Simulation summary

Q: What does PET-OMat-S (machine-learned potential) give for Mn3Co3AsP2 in P-6, hexagonal?
A: The atomic volume is 11.8 Å³/atom.

Task: estimate the MACE-MPA-0 (machine-learned potential) result for CrMnB8 in C2/m, monoclinic.
Answer: atomic volume 7.5 Å³/atom

Q: What does PBE+D3(BJ) give for W3MoS2Se6 in P3m1?
A: The atomic volume is 19.2 Å³/atom.

Q: What does PBEsol give for WGeSi in I4mm, tetragonal (biaxial ε_∥ = +0.75%, (001) plane)?
A: The atomic volume is 14.3 Å³/atom.

Task: estimate the r2SCAN result for elemental tin in P4/nmm, tetragonal (remark: doubtful).
Answer: atomic volume 28.5 Å³/atom
Measurements on Sn (I41/amd) find a volume of 27.06 Å³/atom (298 K, diffraction).

Task: estimate the MACE-MPA-0+D3(BJ) (machine-learned potential) result for CuGaI4 in P2/m, monoclinic.
Answer: atomic volume 30.3 Å³/atom
In the lab, CuGaI4 (I-4) shows a volume of 35.91 Å³/atom (diffraction).

Task: estimate the MACE-MPA-0 (machine-learned potential) result for CSiO4 in P-3m1, trigonal.
Answer: atomic volume 13.8 Å³/atom

Q: What does PBEsol give for PtTaRu2 in Fm-3m?
A: The atomic volume is 14.9 Å³/atom.

Q: What does PBE give for Hf4NiBi2 in I4/mcm?
A: The atomic volume is 22.6 Å³/atom.

Q: What does PBEsol give for InVC2 in P6_3mc, hexagonal?
A: The atomic volume is 13.6 Å³/atom.

Q: What does PET-MAD-S 1.6 (machine-learned potential) give for InAl3N4 in Cm, monoclinic (+3% axial strain in the [010] direction)?
A: The atomic volume is 11.8 Å³/atom.

Task: estimate the PBEsol result for orthorhombic CrVO4 in Cmcm (+0.8% biaxial strain in the (010) plane) (remark: not the ground state).
Answer: atomic volume 11.5 Å³/atom
Measurements on unstrained CrVO4 (Cmcm) find a volume of 11.38 Å³/atom (diffraction).

Task: estimate the LDA result for Sb2O3 in P42/mcm.
Answer: atomic volume 14.7 Å³/atom
In experiments on Sb2O3 (Fd-3m), the volume is 17.17 Å³/atom (diffraction).

Q: What does PBE give for Au6CdZrSe6 in R3, rhombohedral (pressurized to 6 GPa)?
A: The atomic volume is 21.3 Å³/atom.

Q: What does SevenNet-0 (machine-learned potential) give for TaSi3C4 in P3m1, trigonal?
A: The atomic volume is 11.3 Å³/atom.

Task: estimate the PET-OMAD-S (machine-learned potential) result for BaSrAsI in R3m, rhombohedral.
Answer: atomic volume 37.4 Å³/atom